Simulation summary

- SnSSe, two-dimensional crystal: r²SCAN+D3(BJ) (remark: doubtful) ionization potential 6.29 eV
- TiCoNiSi₆ (P3m1), Ni_Co⁰, 36-site supercell, all Δμ = 0 relative to the elemental phases: SevenNet-l3i5 (machine-learned potential) formation energy 0.32 eV
- CsK₃Ag₂Bi₂ (Pm): PET-OMat-S (machine-learned potential) volume 39.8 Å³/atom
- (100) RuNiGe₂ surface (P2₁), film thickness 14.3 Å: PBE mean distance to the nearest neighbour 2.437 Å, distance between the film's outermost nuclei 12.91 Å, shortest distance between two atoms 2.373 Å
- (0001) Rb₃Bi surface (P6₃/mmc), film thickness 11.6 Å: LDA density of states within about 0.2 eV of the Fermi level 0.201 states/eV per atom
- Si₃GeSn₂ (P3m1): WC density of states within about 0.4 eV of the Fermi level 0.059 states/eV per atom
- (112̄0) ordered Sn₀.₅Ge₀.₂₅Si₀.₂₅ surface (R3m), H-terminated 4.3 Å slab: r²SCAN computed band gap 2.02 eV
- InGa₄AlAs₆ (P3m1), Al_As⁰ (site 3 of 6), 36-site supercell, all Δμ = 0 relative to the elemental phases: LDA (remark: doubtful: it includes the strain energy of another functional's geometry) formation energy 2.21 eV
- ordered Ta₃Sn₀.₅Si₀.₅ (Pm3̄): r²SCAN lattice constant a 5.206 Å, density 14.51 g/cm³, mean distance to the nearest neighbour 2.644 Å, mean distance from Sn to its 12 nearest neighbours 2.921 Å
- ordered W₀.₅Mo₀.₅S₂ (Pmma), two-dimensional crystal, layer count 1: PBE+D3(BJ) mean distance to the nearest neighbour 2.405 Å, height between the outermost atoms 3.143 Å, lattice constant a 3.156 Å, lattice constant b 5.468 Å
- nickel monosilicide, film, in (001) orientation,, ≈11 Å thick, Si → Al substitution at the outermost Si sites: LDA density of states within about 0.2 eV of the Fermi level 0.283 states/eV per atom
- anti-CdCl2-type Cs2O (R-3m), (11-20) surface, 6.2 Å film: r²SCAN mean distance to the nearest neighbour 2.642 Å, distance between the film's outermost nuclei 4.379 Å
- willemite-II silicon nitride, Nᵢ⁰, 28-atom cell, N-rich growth conditions: LDA (remark: doubtful: it includes the strain energy of another functional's geometry) formation energy 3.63 eV
- FePtNi6 (P4/mmm): MACE-MPA-0 (machine-learned potential) elastic constant C44 126.1 GPa, Poisson's ratio (Hill average) 0.307
- TaNbN2 (Cm), W substituting for Ta (site 2 of 2), 1 in 8: PBEsol lattice constant a 10.60 Å, lattice constant b 2.883 Å, lattice constant c 5.770 Å, mean distance from the doped site to its 6 nearest neighbours 2.190 Å, change in volume per atom -0.414 %
- In₂GaAl₅N₈ (P3m1), Va_Al⁰ (site 4 of 5), 48-site supercell: PBE (remark: doubtful: the moment doesn't fit the electron count, so bands are partly filled on this k-mesh) net spin moment of the cell 2.679 μB, largest spin moment on one atom 0.396 μB
- orthorhombic NiGe (Pnma): LDA formation energy -0.31 eV/atom
- ordered Sc₀.₅Al₀.₅N (P4/mmm): SevenNet-l3i5 (machine-learned potential) volume 10.2 Å³/atom
- Ca₂ZnN₂ (I4/mmm), Zn_Ca⁰, 25-site supercell: PBE computed widest gap near the Fermi level 0.664 eV, computed gap between filled and empty levels 0.664 eV [measured: Ca2ZnN2 (I4/mmm): optical gap 1.6 eV (roughly, an indirect gap, at 300 K, by diffuse reflectance, on a polycrystal)]
- (112̄0) scandium aluminate surface (R3c), film thickness 5.1 Å: LDA ionization potential 6.79 eV
- MgZn2S3 (P3m1), (11-20) surface, 7.7 Å film: PBEsol mean distance to the nearest neighbour 2.291 Å, distance between the film's outermost nuclei 6.307 Å, shortest distance between two atoms 2.245 Å
- ScGeBiTe₄ (R3m): HSE06 computed band gap 1.06 eV
- (101̄0) wurtzite indium nitride surface, film thickness 15.3 Å: r²SCAN+D3(BJ)-ATM surface energy 1.59 J/m2
- Sc₂SeTe₂ (R3̄m), two-dimensional crystal, layer count 1: rev-vdW-DF2 electron affinity 5.10 eV
- ordered WSe₁.₇₅S₀.₂₅, Sb_W (next to 6 Se) in a sheet, dopant: Sb, 8.33%: PBE (remark: doubtful) work function 4.90 eV
- (100) rutile chromium dioxide surface, film thickness 6.6 Å: PBEsol density of states within about 0.2 eV of the Fermi level 0.407 states/eV per atom, spin polarisation near the Fermi level 99.85 %
- (100) RuB2-type osmium diboride surface, film thickness 7.2 Å: MS2 computed band gap 0.00 eV [measured: bulk OsB2 (orthorhombic, Pmmn): band gap 0 eV (metallic, no gap)]
- ordered Sc₀.₆Al₀.₄N (C2/m): PBEsol density 4.253 g/cm³, mean distance to the nearest neighbour 2.114 Å, lattice constant a 10.09 Å, lattice constant b 3.048 Å, lattice constant c 7.494 Å, β of the conventional cell 118.7 °
- TiTaO₄ (P2₁/c): r²SCAN density of states within about 0.4 eV of the Fermi level 0.314 states/eV per atom, spin polarisation near the Fermi level 72.70 %, largest spin moment on one atom 0.586 μB
- BaCuF₄ (Cmc2₁), Va_F⁰ (site 1 of 4), 24-site supercell: r²SCAN net spin moment of the cell 3 μB, largest spin moment on one atom 0.665 μB
- (001) lutetium tantalate surface (P2/c), film thickness 10.5 Å: HSE06@PBE electron affinity 2.49 eV
- (110) ordered Cs₀.₂₅Rb₀.₇₅ surface (Fm3̄m), film thickness 16.0 Å: r²SCAN density of states within about 0.2 eV of the Fermi level 0.898 states/eV per atom